DFT results

According to DFT-LDA, AlNi2W [P4/mmm] has a heat of formation of -0.32 eV per atom.
At the DD-r2SCANH level, chalcopyrite MgSiP2 (-1% [110] uniaxial strain) shows a calculated smallest valence-to-conduction band gap at the same k-point of 2.280 eV. Measurements on unstrained MgSiP2 (chalcopyrite, I-42d) find a band gap of 2.34 eV (UV-vis-NIR transmittance).
According to DFT (PBEsol), Al2ZnSiN4 [I-42m] (in the unit cell of ZnAl2GeN4) has a low-frequency dielectric constant of 9.7.
According to DFT (r2SCAN), GaAs [P4_2/mnm] has a frequency of the lowest Γ-point optical mode (negative values denote imaginary frequencies) of 20.18 cm-1.
According to TPSS, MoW [P2_1/m] has a density of states within about 0.2 eV of the Fermi energy of 0.530 states/eV per atom and an average vF of 7.244 10⁵ m/s.
At the DFT (r2SCAN) level, SnBi12O20 [I23] (remark: without LO-TO splitting) shows a highest phonon wavenumber at q = 0 (without LO–TO splitting) of 642 cm-1.
According to vdW-DF2, AlInZnSeTe3 [P1] has a V/N of 34.2 Å³ per atom.
At the HISS level, orthorhombic ZnSiN2 [Pna2_1] (biaxial ε∥ = +0.5%, (001) plane) shows a calculated energy gap of 5.70 eV.